First-principles data

HgCu₄ in I4/m, No. 87, -1% strain applied along the [110] axis / SG4 / computed bandgap energy: 0.00 eV
InB₄PSb₂As₂ in P1, No. 1 / EV93 / computed bandgap energy: 1.00 eV
ZnCd₂Hg₃Te₆ in P3m1, No. 156 / PBEsol / computed bandgap energy: 0.00 eV
BaHgIn₃ in I4̄m2, No. 119 / PBEsol / mass per unit volume: 7.937 g/cm^3 / average nearest-neighbor distance: 3.035 Å / a: 4.885 Å / c: 11.96 Å / Hg-site bond length averaged over the 4 nearest neighbours: 2.912 Å
CuAu-ordered CuAlSe2 in P-4m2, +1.6% uniaxial strain along [110], other dimensions held / HSE06+D3 / lowest optical phonon frequency at Γ (imaginary shown as negative): 59.97 cm^-1
NaLaVO₄ in P4/nmm, No. 129, -0.75% strain applied along the [001] axis / optB88-vdW (remark: not the ground state) / net magnetization: 0.13 μB/atom
RbSnSb in R3m / HSE06 / lowest optical phonon frequency at Γ (imaginary shown as negative): 56.39 cm^-1
Pt₃Mg in Cmmm, No. 65 / rev-vdW-DF2 / formation enthalpy: -0.54 eV/atom [expt.: Pt3Mg (Pm-3m): formation enthalpy = -178 kJ/mol (powder, 298 K, solution calorimetry in tin)]